DFT results

At the r²SCAN+rVV10 level, cubic CaRbH3 (Pm-3m) shows a cell volume per atom of 18.1 Å3/atom. In the lab, CaRbH3 (Pm-3m) shows a volume of 18.80 Å³/atom (diffraction).